With rev-vdW-DF2, we obtain for 1T-PdSe2 (P-3m1, No. 164) a cell volume per atom of 20.5 Å³/atom. Experimentally, PdSe2 (Pbca) has a volume of 21.20 Å³/atom (diffraction).
With r2SCAN meta-GGA, we obtain for LiIBr2 (P6_3/mmc, No. 194) (uniaxially strained by -2% along [1-100]) a cell volume per atom of 31.2 Å³/atom.
With HISS+SOC, we obtain for AlGa4N4As (I-4m2, No. 119) a cell volume per atom of 12.7 Å³/atom.
Calculations on MgFeGa (I4mm) with DFT-LDA (remark: not the ground state) yield a cell volume per atom of 13.8 Å³/atom.
With PET-OMAD-S (machine-learned potential), we obtain for Ga2Al (C2/m) a cell volume per atom of 17.1 Å³/atom.
Calculations on Al2SrS4 (I422, No. 97) with r2SCAN meta-GGA yield a cell volume per atom of 23.6 Å³/atom.
Calculations on Al2FeMn (P4/mmm, No. 123) with MACE-MPA-0 (machine-learned potential) yield a cell volume per atom of 12.4 Å³/atom.
With DFT (PBEsol), we obtain for Sn3InC3N (Pm, No. 6) a cell volume per atom of 15.8 Å³/atom.
With N12-SX, we obtain for chalcopyrite CuInS2 (I-42d) a cell volume per atom of 21.3 Å³/atom. Experiment gives it a volume of 21.22 Å³/atom (diffraction).
Calculations on AlScCdSe3Te (P1, No. 1) with r2SCAN meta-GGA yield a cell volume per atom of 29.6 Å³/atom.
With SevenNet-0+D3(BJ) (machine-learned potential), we obtain for alpha-KBH4 (F-43m, No. 216) a cell volume per atom of 11.7 Å³/atom. In experiments on KBH4 (P42/nmc), the volume is 12.01 Å³/atom (diffraction).
Calculations on ZrKF5 (Immm, No. 71) with SG4 yield a cell volume per atom of 20.7 Å³/atom. Experimentally, ZrKF5 (P-1) has a volume of 13.64 Å³/atom (293 K, diffraction).
Calculations on Ru2SrGeP (I4mm, No. 107) with optB88-vdW yield a cell volume per atom of 18.7 Å³/atom.
Calculations on Ag2HgGeTe4 (I-42m) with HSE06 hybrid DFT yield a cell volume per atom of 32.4 Å³/atom.
With SevenNet-0 (machine-learned potential), we obtain for SnGe3C2 (Cm, No. 8) (2 GPa) (remark: doubtful: it relaxed to a cell whose proportions differ from the given one's by over 8%) a cell volume per atom of 16.8 Å³/atom.
With DFT (PBEsol), we obtain for HgCu2I4 (P-42m, No. 111) a cell volume per atom of 32.1 Å³/atom. As measured, it has a volume of 32.40 Å³/atom (diffraction).
Calculations on ZnCd2Ca2Te5 (R3m, No. 160) with r2SCAN meta-GGA yield a cell volume per atom of 37.2 Å³/atom.
With rigid-ion Morse (force field), we obtain for SnBaLi2O4 (I-42m, No. 121) a cell volume per atom of 13.9 Å³/atom.
With HSE06 hybrid DFT, we obtain for Sn2Ge3Se6 (C2, No. 5) a cell volume per atom of 26.4 Å³/atom.
Calculations on GeSiO4 (I-4, No. 82) with rigid-ion Morse (force field) (remark: doubtful) yield a cell volume per atom of 18.9 Å³/atom.
Calculations on hexagonal GaInO3 (P6_3/mmc, No. 194) with PET-OMAD-S (machine-learned potential) yield a cell volume per atom of 11.6 Å³/atom. When GaInO3 (P63/mmc) is measured, the volume is 11.42 Å³/atom (diffraction).
With HSE06 hybrid DFT, we obtain for NiAs-type CuSn ((10-10)-plane biaxial strain: +2.4%) a cell volume per atom of 19.4 Å³/atom. Measurements on unstrained CuSn (P63/mmc) find a volume of 19.33 Å³/atom (diffraction).
With MACE-MPA-0 (machine-learned potential), we obtain for Ta2W2CN3 (Pmm2) a cell volume per atom of 10.5 Å³/atom.
Calculations on MnGa2Al6 (P-62m) with DFT (PBEsol) yield a cell volume per atom of 15.4 Å³/atom.
Calculations on RbKH2F4 (I422, No. 97) with HSE06 hybrid DFT yield a cell volume per atom of 15.0 Å³/atom.
Calculations on cubic V2HfO7 (Pa-3, No. 205) with DFT (PBEsol) yield a cell volume per atom of 17.5 Å³/atom. When it is measured, the volume is 16.77 Å³/atom (diffraction).
Calculations on Cu2GeSeTe2 (Cm, No. 8) with PET-OMAD-S (machine-learned potential) yield a cell volume per atom of 24.6 Å³/atom.
Calculations on GeSbSe3 (R-3) with r2SCAN+D3(BJ) yield a cell volume per atom of 26.8 Å³/atom.
With r2SCAN meta-GGA, we obtain for A15 Ta3Au (Pm-3n) (-0.5% biaxial strain in the (001) plane) a cell volume per atom of 17.6 Å³/atom. When unstrained Ta3Au (Pm-3n) is measured, the volume is 17.78 Å³/atom (diffraction).
Calculations on AuPtAg10 (Fmmm, No. 69) with HSE06 hybrid DFT yield a cell volume per atom of 17.4 Å³/atom.
With PET-OMAD-S (machine-learned potential), we obtain for GeTiO4 (Cmmm, No. 65) a cell volume per atom of 9.9 Å³/atom.
With DFT (PBEsol), we obtain for SnCs2H6 (Fm-3m, No. 225) a cell volume per atom of 18.6 Å³/atom.